DFT results

formula  symmetry  system  functional  remark  result  observed
As2 Bi1 Cs1 Zn4  No. 123  uniaxially strained by -1% along [001]  HSE06  -  volume 25.7 Å³ per atom  -
ordered Ir2PdIn0.5Ga2.5  No. 139  -  PBEsol  -  longitudinal speed of sound in a polycrystal 4.499 km/s; transverse speed of sound in a polycrystal 2.065 km/s; elastic Debye temperature 284.2 K  -
Bi1 Sb1 Sc3 Te1  No. 15  -  HSE06  -  volume 25.7 Å³ per atom  -
Ag1 Ga1 Ni1 Sr1  No. 160  same cell size and shape as SrNiCuGa  r2SCAN+rVV10  -  density of states within about 0.2 eV of the Fermi level 0.506 states/eV per atom; mean Fermi velocity 6.173 10⁵ m/s  -
wurtzite cadmium selenide  No. 186  biaxially strained by -0.5% in the (11-20) plane  PET-OMat-S (machine-learned potential)  -  energy relative to the unstrained cell 0.325 meV/atom; mean in-plane stress, positive in tension -0.342 GPa  -
Au1 Cu1 Rh1 Y1  No. 47  -  MACE-MPA-0 (machine-learned potential)  without LO-TO splitting  top optical phonon 192 cm⁻¹  -
Bi1 Ge1 Mg2 P3 Si1  No. 1  -  HLE16  -  hole mass (harmonic mean over directions) 0.336 m_e  -
Mg4 Rb1 Sr1  No. 216  -  MACE-MPA-0 (machine-learned potential)  -  bulk modulus 20 GPa  -
cesium tin iodide  No. 140  -  rSCAN  -  calculated smallest direct gap 0.657 eV  -
Co1 Ni2  No. 69  -  PBEsol+SOC  -  calculated band gap 0.00 eV  -
perovskite KMgF3  Pm-3m  -  PET-OMAD-S (machine-learned potential)  -  volume 12.7 Å³ per atom  volume = 12.70 Å³/atom (diffraction)
ordered Si1.5Sn0.5C  No. 8  -  LDA  -  density of states within about 0.4 eV of the Fermi level 0.112 states/eV per atom  -